DFT-PBEsol run on PbSn4HgSe6 in P2/m, (010) plane strained biaxially by +2% finished: computed VBM–CBM gap = 0.0 eV
DD-r²SCANH run on C16H22O8 in P-1 finished: computed VBM–CBM gap = 5.8 eV
DFT-PBEsol run on Sr2Sc2O5 in P4/mmm, -3% uniaxial strain along [100], other dimensions held (remark: doubtful) finished: m_h* (harmonic average over directions) = 1.115 mₑ
HSE12s run on Ag2PbSiO4 in I-4 finished: computed direct gap E_g,dir = 2.811 eV
N12-SX run on LuCuSSe in C2/m finished: computed VBM–CBM gap = 1.8 eV
DFT (LDA) run on Ti4WCu3 in P4/mmm finished: magnetic moment = 0.2 Bohr magnetons per atom
PET-OMat-S (machine-learned potential) run on Ti2Si in I4/mcm finished: elastic constant C44 = 119.3 GPa, ν (Hill average) = 0.222, longitudinal wave speed c_L in a polycrystal = 7.822 km/s, polycrystalline shear wave velocity = 4.675 km/s, elastic Debye temperature θ_D = 616.3 K
HISS run on Si2C3 in Imma finished: computed VBM–CBM gap = 0.0 eV
HISS+SOC run on Bi2Se2Te in Pm (remark: doubtful: the gap is so narrow that the bands may be crossed or inverted) finished: computed direct gap E_g,dir = 0.076 eV; vs experiment: Bi2Se2Te (alloy, R-3m): band gap 0.25 eV (ARPES at 10-80 K)
DFT-r2SCAN run on CeFeGe2 in Cmcm finished: average volume per atom = 18 Å³ per atom
HSE12s run on Ti2Nb2WRu3 in P4/mmm (remark: doubtful: it includes the strain energy of another functional's geometry) finished: relative energy vs. the P4mm ordering with 17% heteroatomic pairs = 94.34 meV/atom
DFT (LDA) run on RuIr2Si2 in P-3m1 finished: density of states within about 0.2 eV of the Fermi energy = 0.540 states/eV per atom
DFT-HSE06 run on Fe2Mn in C2/m finished: computed VBM–CBM gap = 0.0 eV
rev-vdW-DF2 run on NaNCO in Pm finished: computed VBM–CBM gap = 4.4 eV
TASK run on NpOSe in P4/nmm, under uniaxial strain of +0.8% in the [100] direction finished: maximum spin magnetic moment on a single atom = 3.368 μB
DFT-r2SCAN run on MnCo2Pt9 in P4/mmm finished: bulk elastic modulus = 239 GPa
DFT-HSE06 run on NbCo4B2 in Cmmm, without spin polarization (remark: doubtful: it includes the strain energy of another functional's geometry) finished: relative energy (reference: run with ferromagnetic initial moments) = 536.1 meV per Co atom
DFT-HSE06 run on Li2HgSiSSe3 in Cm finished: computed direct gap E_g,dir = 2.468 eV, median ħω of optical transitions = 6.689 eV
PET-OMat-S (machine-learned potential) run on MgPdAu6 in I4/mmm, (001) plane strained biaxially by -1.6% finished: total energy per atom referenced to zero strain = 2.681 meV/atom, mean biaxial stress (tension positive) = -1.622 GPa
DFT-PBEsol run on RhNiZnGa in F-43m, (110) plane strained biaxially by +2.4% finished: average volume per atom = 13 Å³ per atom
TPSS run on Ta4Pd3Pt in Fmm2 finished: density of states within about 0.2 eV of the Fermi energy = 0.938 states/eV per atom
vdW-DF-cx run on Sr2Au6In in Fm-3m (remark: doubtful: it includes the strain energy of another functional's geometry) finished: heat of formation = -0.5 eV/atom
DFT-r2SCAN run on V5W3Pd4 in I4mm, I4mm atomic arrangement with 50% mixed pairs finished: density of states within about 0.4 eV of the Fermi energy = 0.761 states/eV per atom
PBEsol+DMFT run on MgNiGa5 in P4/mmm finished: max. long-lived d moment (PM state) = 0.038 μB, highest instantaneous on-site magnetic moment of the d electrons = 0.971 μB, quasiparticle mass enhancement = 1.053
DFT-HSE06 run on Y3Co2Sn4 in P-6 finished: average volume per atom = 21 Å³ per atom
RS-DDH run on Wadsley–Roth Nb12WO33 finished: computed VBM–CBM gap = 3.7 eV
DFT-r2SCAN run on RhAsS in Pmn21 finished: computed VBM–CBM gap = 0.3 eV; vs experiment: RhAsS (phase not stated): band gap 1.2 eV
AM05 run on MgMnSe2 in P-4m2 finished: magnetic moment = 1.2 Bohr magnetons per atom
DFT-r2SCAN run on HfTi2Zn2Al2 in P2/m finished: density of states within about 0.4 eV of the Fermi energy = 0.671 states/eV per atom
DFT (LDA) run on Si in C2/m, +2.4% biaxial strain in the (010) plane finished: computed direct gap E_g,dir = 0.906 eV; vs experiment: unstrained Si (Fd-3m): smallest direct gap 3.43 eV (0 K, at zone centre)
DFT-HSE06 run on AgGaS2 in R-3m, sheared by +0.75% between the [11-20] and [1-100] axes finished: computed direct gap E_g,dir = 2.304 eV, total energy per atom referenced to zero strain = 0.118 meV/atom, shear stress τ = 0.245 GPa; vs experiment: unstrained AgGaS2 (chalcopyrite, I-42d): band gap 2.55 eV
SOGGA run on PdAl6 in P4/mmm finished: computed VBM–CBM gap = 0.0 eV